Simulation summary

We ran PBEsol on Ag2MnSeO6 (space group R3, #146) and found that its largest atomic spin magnetic moment is 2.595 Bohr magnetons. We ran HSE06 on calcium iron bismuth oxide (CaFeBi2O6) (space group R3, #146) and found that its largest atomic spin magnetic moment is 1.992 Bohr magnetons. When lead hafnium manganese oxide (Pb3HfMn2O9) (space group P-3m1, #164) is calculated with LDA+U, the largest atomic spin magnetic moment is 2.915 Bohr magnetons. We ran PBEsol+U on barium hafnium manganese oxide (Ba3HfMn2O9) (space group P-3m1, #164) (+1.5% shear, axes [0001] and [11-20]) and found that its largest atomic spin magnetic moment is 2.854 Bohr magnetons. We ran PBEsol on manganese mercury fluoride (MnHgF2) (space group C2/m, #12) and found that its largest atomic spin magnetic moment is 4.437 Bohr magnetons. When CsRbCdNiF6 (space group F-43m) (spins ferromagnetic) is calculated with PBEsol, the largest atomic spin magnetic moment is 1.667 Bohr magnetons. When NdHI2 (space group R3m, #160) is calculated with rVV10+SOC (remark: not the ground state), the largest atomic spin magnetic moment is 2.879 Bohr magnetons and the maximum absolute local orbital moment is 0.793 Bohr magnetons. We ran HSE06 on VTl2F4 (space group I4/mmm) (-3% biaxial strain in the (110) plane) and found that its largest atomic spin magnetic moment is 2.690 Bohr magnetons. We ran HSE06 on titanium chromium niobium oxide (TiCr2NbO8) (space group C222, #21) (under an applied pressure of 6 GPa) and found that its largest atomic spin magnetic moment is 2.512 Bohr magnetons. When radium molybdenum fluoride (RaMoF6) (space group R-3m, #166) is calculated with r2SCAN+SOC, the largest atomic spin magnetic moment is 1.697 Bohr magnetons and the maximum absolute local orbital moment is 0.137 Bohr magnetons. When NaLi2MoF6 (space group R-3) is calculated with WC (remark: doubtful: differences from other cells or methods may come from unequal k-meshes, smearings or other settings), the largest atomic spin magnetic moment is 2.061 Bohr magnetons. When Ni2GeO4 (cubic, Fd-3m) at ambient pressure is measured, the ordered moment is 2.2 μB (for Ni, 4.2 K). When spinel Ni2GeO4 (under an applied pressure of 5 GPa) is calculated with TASK, the largest atomic spin magnetic moment is 1.716 Bohr magnetons. When strontium iron copper oxide (Sr3Fe2CuO8) (space group Pmmm, #47) is calculated with HSE06, the largest atomic spin magnetic moment is 3.769 Bohr magnetons. We ran GAM on FeVP2O8F2 (space group P-1, #2) and found that its largest atomic spin magnetic moment is 4.114 Bohr magnetons. We ran HSE06 on OsNiF6 (space group R-3) and found that its largest atomic spin magnetic moment is 1.805 Bohr magnetons. We ran MS2 on magnesium manganese selenide (Mg2MnSe3) (space group Imm2, #44) (under an applied pressure of 1 GPa) and found that its largest atomic spin magnetic moment is 4.250 Bohr magnetons. When potassium manganese chloride (KMn2Cl7) (space group Cmmm, #65) is calculated with LDA (remark: not the ground state), the largest atomic spin magnetic moment is 3.701 Bohr magnetons. We ran HSE06 on Mn2AgSnTe4 (space group I-42m) and found that its largest atomic spin magnetic moment is 4.432 Bohr magnetons. We ran HSE06 on Ba2MnB2O6 (space group C2/m) (spins ferromagnetic) and found that its largest atomic spin magnetic moment is 4.599 Bohr magnetons. When cubic perovskite TlNiF3 is calculated with r2SCAN, the largest atomic spin magnetic moment is 1.732 Bohr magnetons. We ran AM05+U+SOC on lanthanum iridium oxide (La6IrO12) (space group R-3, #148) and found that its largest atomic spin magnetic moment is 1.254 Bohr magnetons and its maximum absolute local orbital moment is 0.127 Bohr magnetons. When vanadium tin platinum sulfide (VSn2PtS8) (space group P-3m1, #164) (FM) is calculated with r2SCAN, the largest atomic spin magnetic moment is 1.345 Bohr magnetons. When Ca2Cr2O5 (space group P4/mmm) (on the lattice of Ca2Ti2O5) is calculated with HSE06, the largest atomic spin magnetic moment is 2.452 Bohr magnetons. In the lab, BiMnO3 (monoclinic perovskite, C2) shows an ordered moment of 3.2 μB (for Mn, 20 K, neutron powder diffraction). We ran r2SCAN+rVV10 on BiMnO3 (space group R3) (remark: not the ground state) and found that its largest atomic spin magnetic moment is 4.350 Bohr magnetons. When europium iron germanide (Eu3Fe4Ge4) (space group Immm, #71) is calculated with PBE+U, the largest atomic spin magnetic moment is 6.700 Bohr magnetons. When niobium manganese telluride (NbMn2Te6) (space group C2/m, #12) (biaxially strained by -1.6% in the (010) plane) is calculated with HSEsol, the largest atomic spin magnetic moment is 3.903 Bohr magnetons. When iron nickel fluoride (FeNiF6) (space group R-3, #148) (lattice parameters set to FePdF6 values) is calculated with LDA, the largest atomic spin magnetic moment is 3.539 Bohr magnetons. Measurements on NpBi (Fm-3m) find an ordered moment of 2.48 μB (for Np, neutron diffraction). We ran optB88-vdW on NaCl-type NpBi and found that its largest atomic spin magnetic moment is 3.876 Bohr magnetons. When Pb4MnSe2Te3 (space group I4mm, #107) is calculated with TASK (remark: not the ground state), the largest atomic spin magnetic moment is 4.617 Bohr magnetons. We ran r2SCAN on K4RuO4 (space group C2/m) and found that its largest atomic spin magnetic moment is 1.315 Bohr magnetons. We ran HSE06 on strontium manganese fluoride (SrMnF6) (space group P312, #149) and found that its largest atomic spin magnetic moment is 2.875 Bohr magnetons. When MnCoSn2 intermetallic (space group P6/mmm, #191) (parallel spin alignment) is calculated with LDA, the largest atomic spin magnetic moment is 1.960 Bohr magnetons.